Computed values

compound	symmetry	case	theory	calculated band gap Eg [eV]	measured
GeSi5C6	P3m1	-	HSE06@PBE	2.07	-
3R-gallium monoselenide	-	-	HSE06@PBE	1.69	band gap = 2.1 eV (Photoluminescence)
pyrochlore bismuth tin oxide	Fd-3m	-	B3LYP	4.33	Bi2Sn2O7 (phase not stated): optical gap = 2.75 eV (Tauc plot, hydrothermal powder, UV-vis diffuse reflectance)
dipotassium sodium aluminum hexafluoride	Fm-3m	-	PBE0@PBE	10.31	-
Sc2In	P6_3/mmc	-	SCAN	0.00	-
wurtzite InN	P63mc	-0.75% biaxial strain in the (0001) plane	revPBE	0.00	unstrained InN (P63mc): band gap = 0.7 eV (approximate)
Al4Sb3As	P-43m	cell parameters taken from Ga4Sb3As	GGA-PBE	0.73	-
Cd5HgSe2Te4	P3m1	-	HSE	0.60	-
HfZr2TiO8	I-42m	uniaxially strained by +3% along [100]	GW (G₀W₀@PBE)	5.22	-
zinc-blende titanium(IV) carbide	-	-	LDA	0.29	-
cubic cesium cadmium trichloride	Pm-3m	ε_biax = +3% in the (001) plane	PW91	1.66	unstrained CsCdCl3 (P63/mmc): optical gap = 4.75 eV (optical absorption)
InAlO2	I4mm	external pressure of 8 GPa	LDA	2.65	-